DFT results

Na4PbBi3 (space group Pmma) was studied in r²SCAN+rVV10, where its average volume per atom equals 27.8 Å³ per atom.
Within r²SCAN+U, MnSn2O6 (space group No. 60) is found to have an average volume per atom of 10.9 Å³ per atom.
Zr2AgCd (space group No. 99) was studied in r2SCAN, where its average volume per atom equals 20.9 Å³ per atom.
In3Te (space group No. 166) was studied in r²SCAN+rVV10, where its average volume per atom equals 28.8 Å³ per atom.
Ba8Zr3Sb4O24 (space group I4/mmm) was studied in HSE06, where its average volume per atom equals 14.5 Å³ per atom.
Cs2LiTaTe4 (space group No. 70) was studied in r²SCAN+rVV10, where its average volume per atom equals 40.7 Å³ per atom.
Within rev-vdW-DF2, TiSBr (space group No. 59) is found to have an average volume per atom of 21.3 Å³ per atom.
Within r2SCAN, Sc2Ni3P4 (space group No. 115) is found to have an average volume per atom of 13.9 Å³ per atom.
LiCuIn2Te4 (space group No. 82) was studied in r²SCAN+rVV10, where its average volume per atom equals 31.1 Å³ per atom.
defect chalcopyrite zinc aluminum selenide was studied in r²SCAN+rVV10, where its average volume per atom equals 23.8 Å³ per atom. As measured, it has a volume of 23.58 Å³/atom (diffraction).
Sc6Pd5 (space group No. 71) was studied in r2SCAN, where its average volume per atom equals 19.1 Å³ per atom.
Within r2SCAN, LaIrAs (space group No. 109) is found to have an average volume per atom of 22.2 Å³ per atom.
almandine garnet Fe3Al2Si3O12 was studied in r²SCAN+U, where its average volume per atom equals 9.6 Å³ per atom. Experiment gives it a volume of 9.57 Å³/atom (293 K, diffraction).
Within r²SCANh, defect chalcopyrite mercury selenogallate (space group No. 82) is found to have an average volume per atom of 26.0 Å³ per atom.
Within r²SCAN+U, Li3Ti2V3O10 (space group No. 2) is found to have an average volume per atom of 10.2 Å³ per atom.
anti-PbCl2-type dicesium selenide was studied in vdW-DF-cx, where its average volume per atom equals 42.4 Å³ per atom.
La3Ir2Zn3 (space group No. 63) was studied in r²SCAN+rVV10, where its average volume per atom equals 22.3 Å³ per atom.
Within r2SCAN, Y5Al2O2 (space group No. 74) is found to have an average volume per atom of 22.8 Å³ per atom.
CaTeO4 (space group Pbcn) was studied in r2SCAN, where its average volume per atom equals 13.8 Å³ per atom. Measurements on CaTeO4 (Pna21) find a volume of 16.87 Å³/atom (293 K, diffraction).
spinel cadmium aluminum sulfide was studied in r2SCAN, where its average volume per atom equals 19.5 Å³ per atom. In the lab, CdAl2S4 (I-4) shows a volume of 22.82 Å³/atom (diffraction).
Within r2SCAN, Ni9O10 (space group No. 2) is found to have an average volume per atom of 9.3 Å³ per atom.
Mn6AlSi (space group No. 123) was studied in r2SCAN, where its average volume per atom equals 12.7 Å³ per atom.
Ho4PS3 (space group No. 139) was studied in r2SCAN, where its average volume per atom equals 20.9 Å³ per atom.
CdMn4Se8 (space group No. 216) was studied in r2SCAN, where its average volume per atom equals 23.1 Å³ per atom.
Within r2SCAN, Ti6Zn5In (space group No. 71) is found to have an average volume per atom of 16.0 Å³ per atom.
SrAu5Cd (space group No. 119) (spin-paired calculation) was studied in r2SCAN, where its average volume per atom equals 20.6 Å³ per atom.
Within r2SCAN, Pr2RhAu (space group No. 11) is found to have an average volume per atom of 25.0 Å³ per atom.
Ti2NbO (space group No. 65) was studied in r2SCAN, where its average volume per atom equals 13.7 Å³ per atom.
Within HSE06, HfSnO4 (space group No. 51) is found to have an average volume per atom of 12.3 Å³ per atom.
Within HSE06+D3, bromine mononitrate (space group No. 19) is found to have an average volume per atom of 16.8 Å³ per atom.
Li4Ta3TeO12 (space group No. 1) was studied in r2SCAN, where its average volume per atom equals 10.6 Å³ per atom.
Pr3RuCl3 (space group Pnma) was studied in r²SCAN+rVV10, where its average volume per atom equals 25.4 Å³ per atom. Experimentally, it has a volume of 25.76 Å³/atom (293 K, diffraction).